DFT results

## Hf3CN2 in C2/m
DFT-r2SCAN results
volume per atom: 11.8 Å³ per atom

## wurtzite InN in P63mc
DFT-PBE results
volume per atom: 16.1 Å³ per atom
experimental value: volume = 15.39 Å³/atom (diffraction)

## Pt2ZnCdF12 in P-1, -3% biaxial strain parallel to (001)
SevenNet-0+D3(BJ) (machine-learned potential) results
volume per atom: 13.0 Å³ per atom

## NiAs-type MoN, uniaxial strain ε = -1.2% along [0001]
DFT (LDA) results
volume per atom: 9.7 Å³ per atom
experimental value: unstrained MoN (P63mc): volume = 10.01 Å³/atom (diffraction)

## D022 Al3Ta
PET-OMat-S (machine-learned potential) results
volume per atom: 16.0 Å³ per atom
experimental value: volume = 15.75 Å³/atom (293 K, diffraction)

## ZrTiBa2O6 in P4/mmm, at 6 GPa
DFT-PBEsol results
volume per atom: 13.2 Å³ per atom

## In2PBi in R3m
DFT-r2SCAN results
volume per atom: 31.7 Å³ per atom

## W3Mo2 in C2/m, +1% biaxial strain in the (010) plane
PET-OMAD-S (machine-learned potential) results
volume per atom: 15.7 Å³ per atom

## In2Cu3Ag3 in Pmm2, uniaxial strain ε = +2% along [100]
DFT-PBEsol results
volume per atom: 16.5 Å³ per atom

## NbTeF2 in P4/mmm, +3.6% biaxial strain parallel to (001)
MACE-MPA-0 (machine-learned potential) results
volume per atom: 23.8 Å³ per atom

## L12 FeNi3
DFT-PBE results
volume per atom: 11.1 Å³ per atom
experimental value: volume = 11.14 Å³/atom (diffraction)

## Sc2InN3 in Immm
MACE-MPA-0 (machine-learned potential) results
volume per atom: 11.9 Å³ per atom

## ZrHfSrBaO6 in P2/m
RPBE results
volume per atom: 15.0 Å³ per atom

## Li2TaNbO6 in R-3
MACE-MPA-0+D3(BJ) (machine-learned potential) results
volume per atom: 10.8 Å³ per atom

## SnGeSi2O8 in Immm, +2% uniaxial strain along [100]
DFT-PBEsol results
volume per atom: 9.4 Å³ per atom

## BiNbSe4 in Cm
DFT-PBE results
volume per atom: 28.3 Å³ per atom